First-principles data

Within r2SCAN+D3(BJ), Cs2Ti2O5 (cesium dititanate) (No. 12) is found to have a calculated energy band gap of 3.92 eV.

Within HSEsol, Ba4CuAg7 (Fmm2) is found to have a density of electronic states g(E) within roughly 0.4 eV on either side of the Fermi level of 0.372 states/eV per atom and a ΔE_mix vs. P6/mmm BaAg2 and P6/mmm BaCu2 of 3.217 meV per atom.

K2Zn2AsSb (No. 187) was studied in HSE06, where its calculated energy band gap equals 0.37 eV.

V2NiSi2 (No. 127) was studied in r2SCAN, where its calculated energy band gap equals 0.00 eV.

Within PBEsol, NaYS2 (P-3m1) is found to have a volume of 22.6 Å3/atom. Experimentally, NaYS2 (R-3m) has a volume of 22.49 Å³/atom (302 K, diffraction).

MoCu2 (No. 139) was studied in BEEF-vdW, where its stiffness matrix element C13 equals 139.9 GPa, its stiffness matrix element C33 equals 185.6 GPa, its stiffness matrix element C44 equals 104.2 GPa, its isotropic Poisson ratio (VRH) equals 0.338, its polycrystalline P-wave velocity equals 5.149 km s⁻¹ and its transverse acoustic velocity vT in polycrystalline form equals 2.550 km s⁻¹.

Within r2SCAN+D3(BJ), 1T-stannic selenide (No. 164) (uniaxial strain ε = +2.25% along [1-100]) is found to have a volume of 26.6 Å3/atom. When unstrained SnSe2 (P-3m1) is measured, the volume is 25.64 Å³/atom (diffraction).

Within LDA, NiSn2 (No. 225) (remark: without LO-TO splitting) is found to have a highest-frequency Γ mode without LO–TO splitting of 171 cm⁻¹.

Within LDA, HfV2Rh9 (No. 164) (remark: doubtful: it includes the strain energy of another functional's geometry) is found to have a formation energy of -0.49 eV atom⁻¹.

InGeTe (No. 166) (at the lattice parameters of InSnTe) was studied in r2SCAN+rVV10, where its calculated energy band gap equals 0.00 eV.

Within LDA+SOC, FrKBr2 (R-3m) is found to have a formation energy of -1.94 eV atom⁻¹.

chalcopyrite CuAlSe2 (I-42d) (+2% biaxial strain in the (100) plane, other dimensions held) was studied in r2SCAN (remark: doubtful), where its average electronic part of the relative permittivity equals 7.005 and its static refractive index n(0) averaged over directions equals 2.647. Measurements on unstrained CuAlSe2 (I-42d) find an electronic permittivity of 6.3 (298 K, from refractive index squared). Measurements on unstrained CuAlSe2 (chalcopyrite, I-42d) find a refractive index of 2.6.

Within r2SCAN, YScO3 (yttrium orthoscandate) (No. 194) is found to have a lowest zone-center optical phonon frequency (negative if imaginary) of 91.80 cm⁻¹, an average electronic part of the relative permittivity of 3.945, a static refractive index n(0) averaged over directions of 1.986 and a birefringence (ne − no) of 0.012.

Zn2HgSTe2 (No. 44) was studied in PBEsol, where its formation energy equals -0.36 eV atom⁻¹.

Mo3In (No. 123) was studied in PBEsol, where its density of electronic states g(E) within roughly 0.2 eV on either side of the Fermi level equals 0.675 states/eV per atom, its average Fermi velocity equals 3.223 10⁵ m/s, its GH equals 76.87 GPa, its Young's modulus (Voigt–Reuss–Hill average) equals 202.6 GPa, its stiffness matrix element C11 equals 264.4 GPa and its stiffness matrix element C12 equals 165.7 GPa.

Within HSE06, Ba2ScO3F (No. 129) (uniaxial strain ε = -1.6% along [001]) is found to have a calculated direct band gap of 5.314 eV, an energy relative to the unstrained structure of 1.364 meV per atom and an axial stress under uniaxial loading (tensile positive) of -1.661 GPa.

Within r2SCAN, Si2GeSn (Cm) is found to have an average distance between Sn and its 4 nearest neighbours of 2.575 Å.

Within LDA, Mg2Ru3In (No. 65) is found to have a density of electronic states g(E) within roughly 0.2 eV on either side of the Fermi level of 1.363 states/eV per atom.

Within HSE06, Zr2VAlN2 (No. 44) is found to have a calculated energy band gap of 0.00 eV.

MgHfN2 (No. 141) was studied in SG4, where its calculated energy band gap equals 0.68 eV.

TiCuZnAl (No. 216) (at the lattice parameters of TiPdZnAl) was studied in AM05, where its density of electronic states g(E) within roughly 0.2 eV on either side of the Fermi level equals 0.610 states/eV per atom and its average Fermi velocity equals 3.009 10⁵ m/s.

Within SCAN, BaSrAgBi (No. 216) (remark: doubtful: it includes the strain energy of another functional's geometry) is found to have a formation energy of -0.72 eV atom⁻¹.

Within PBEsol, VAg4 (No. 69) (remark: doubtful: a missing or small moment may come from starting with too little spin, or none) is found to have a density of electronic states g(E) within roughly 0.4 eV on either side of the Fermi level of 0.723 states/eV per atom and a maximum zone-centre vibrational frequency of the computational cell of 229.7 cm⁻¹.

HgZnSi2Bi4 (No. 82) was studied in PBEsol, where its lowest zone-center optical phonon frequency (negative if imaginary) equals 11.61 cm⁻¹.